DFT (r2SCAN) gives KCaSb (space group P6_3/mmc, hexagonal) a ΔHf of -0.93 eV atom⁻¹. r2SCAN+U predicts that KTlCr2F6 (space group I422, tetragonal) has a ΔHf of -2.65 eV atom⁻¹. hybrid DFT (HSE06) predicts that Li2Mg3Si2 (space group R3m, rhombohedral) has a computed band gap of 0.38 eV. r2SCAN+U predicts that strontium manganite (SrMnO3) (space group Pnma, orthorhombic) has a ΔHf of -2.52 eV atom⁻¹. optB86b-vdW predicts that BaPbSb2 (space group P4/mmm, tetragonal) has a ΔHf of -0.51 eV atom⁻¹. DFT (PBE) gives NaVSe2 (space group P2/c, monoclinic) a ΔHf of -0.87 eV atom⁻¹. DFT (r2SCAN) predicts that MgNi4Si (space group Cmmm) has a ΔHf of -0.32 eV atom⁻¹. r2SCAN+U gives Mn2Ta2O9 (space group P1, triclinic) a net magnetic moment μ of 0.00 μB per atom. hybrid DFT (HSE06) predicts that Cs2BiInF6 (space group C2/m, monoclinic) has a computed band gap of 1.99 eV. DFT (r2SCAN) predicts that Fe2HfN3 (space group R3m, rhombohedral) has a net magnetic moment μ of 0.00 μB per atom. r2SCAN+U gives Ni4Mn5F18 (space group P321, trigonal) a volume per atom of 12.0 Å^3/atom. r2SCAN+rVV10 gives Pd3Au2 (space group C2/m, monoclinic) a centroid of the occupied gold d states of -3.93 eV. r2SCAN+D4 gives arsenic trioxide (As2O3) (space group P2_12_12, orthorhombic) a computed band gap of 3.58 eV. Experimentally, As2O3 (phase not stated) has a band gap of 4.0 eV (approximate value). DFT (r2SCAN) predicts that L21 Pd2MnSn has a volume per atom of 16.3 Å^3/atom. When it is measured, the volume is 16.25 Å³/atom (diffraction). optB86b-vdW gives AgP3Se6 (space group R3, rhombohedral) an E_exf per unit area of 20.7 meV/Å². r2SCANh gives lithium orthovanadate (Li3VO4) (space group I-42m, tetragonal) a net magnetic moment μ of 0.00 μB per atom.